Simulation summary

SevenNet-0 (machine-learned potential) gives Cu$_2$HgSeSiTe$_3$ (Cm) an atomic volume of 27.3 Å^3/atom.
HSE06 predicts that HgMgSe$_4$Zn$_2$ (C2) has an atomic volume of 25.4 Å^3/atom.
GFN1-xTB (tight binding) gives In$_8$N$_7$Sb (P$\bar{4}$m2) an atomic volume of 18.6 Å^3/atom.
HSE06 gives Mg$_2$Ni$_3$O$_8$ (C2/m) an atomic volume of 9.6 Å^3/atom.
PET-OMAD-S (machine-learned potential) predicts that Al$_2$IrMg$_4$Pt (P$\bar{6}$m2) (+1% biaxial strain parallel to (0001)) has an atomic volume of 17.7 Å^3/atom.
MACE-MPA-0 (machine-learned potential) predicts that BaCuNiF6 (C2) has an atomic volume of 16.2 Å^3/atom.
PBEsol gives Fe$_3$Rh (Pmmn) (remark: doubtful) an atomic volume of 11.1 Å^3/atom.
PET-OMat-S (machine-learned potential) gives Y2Pt4PbGa intermetallic (P-3m1) an atomic volume of 20.4 Å^3/atom.
PBEsol gives Al$_2$NiPt$_4$Ru$_3$ (Amm2) an atomic volume of 13.7 Å^3/atom.
Measurements on unstrained Co2Ta (Fd-3m) find a volume of 12.59 Å³/atom (diffraction). r2SCAN predicts that C14 Co$_2$Ta (+1.2% biaxial strain parallel to (10$\bar{1}$0)) has an atomic volume of 12.5 Å^3/atom.
rigid-ion Morse (force field) gives FeLiMgO$_3$ (Imm2) (-0.75% uniaxial strain parallel to [001]) an atomic volume of 8.8 Å^3/atom.
MS1 gives AsPdRu (F$\bar{4}$3m) an atomic volume of 15.6 Å^3/atom.
PET-OMAD-S (machine-learned potential) gives CN$_4$Sc$_5$ (I4/m) an atomic volume of 11.4 Å^3/atom.
PBEsol gives CuMo$_7$ (I4/mmm) an atomic volume of 15.0 Å^3/atom.
r2SCAN predicts that defect chalcopyrite Ga$_2$HgSe$_4$ (+3% uniaxial strain parallel to [001]) has an atomic volume of 26.3 Å^3/atom.
PBEsol predicts that CCr$_2$In (R3m) has an atomic volume of 12.1 Å^3/atom.
PBEsol gives Ga$_{12}$W (Im$\bar{3}$) an atomic volume of 16.5 Å^3/atom.
rev-vdW-DF2 predicts that As$_3$SbSe$_2$Te$_4$ (Pm) has an atomic volume of 27.7 Å^3/atom.
PBEsol gives CuRh$_4$Sb$_3$Sr$_2$ (P$\bar{4}$m2) an atomic volume of 20.5 Å^3/atom.
SevenNet-l3i5 (machine-learned potential) gives Au$_2$InNi$_2$Pd (P3m1) an atomic volume of 15.9 Å^3/atom.
rev-vdW-DF2 gives Ga$_4$S$_3$Te (P1) an atomic volume of 24.3 Å^3/atom.
Experimentally, unstrained Ag (P63/mmc) has a volume of 18.04 Å³/atom (diffraction). OFR2 gives 4H-Ag (P6$_3$/mmc) (-1% uniaxial strain parallel to [11$\bar{2}$0]) an atomic volume of 16.7 Å^3/atom.
PET-OMat-S (machine-learned potential) gives MnNaO$_5$P (P$\bar{1}$) an atomic volume of 10.9 Å^3/atom.
Measurements on ZnWO4 (P2/c) find a volume of 11.07 Å³/atom (293 K, diffraction). HSE06 gives ZnWO4 (P2/c) an atomic volume of 11.1 Å^3/atom.
LDA predicts that MoSe$_2$ (C2/m) (at p = 2 GPa) has an atomic volume of 18.9 Å^3/atom.
r2SCAN+D3(BJ) gives Mo2VReS8 (Imm2) (biaxially strained by +1.2% in the (010) plane) an atomic volume of 17.9 Å^3/atom.
r2SCAN predicts that Cd$_2$Hg$_2$Se$_5$Zn (I$\bar{4}$m2) (+2% uniaxial strain parallel to [001]) has an atomic volume of 28.0 Å^3/atom.
r2SCAN predicts that Cd$_2$Cu$_4$S$_5$Se (P3m1) has an atomic volume of 20.1 Å^3/atom.
In experiments on C5H5Cl3Ti (P21/m) at ambient pressure, the volume is 14.71 Å³/atom (296 K, diffraction). HSE06+D3(BJ) predicts that C$_5$H$_5$Cl$_3$Ti (P2$_1$/m) (at p = 2 GPa) has an atomic volume of 12.4 Å^3/atom.
SevenNet-l3i5+D3(BJ) (machine-learned potential) predicts that SnTeS4 (P-1) (+1% biaxial strain in the (100) plane) has an atomic volume of 23.8 Å^3/atom.
PET-OMAD-S (machine-learned potential) predicts that SSe$_3$Sn$_5$Te (I4mm) (at p = 1.5 GPa) has an atomic volume of 26.1 Å^3/atom.
TPSSh gives Br$_5$ClCs$_2$Ti (I4mm) an atomic volume of 37.3 Å^3/atom.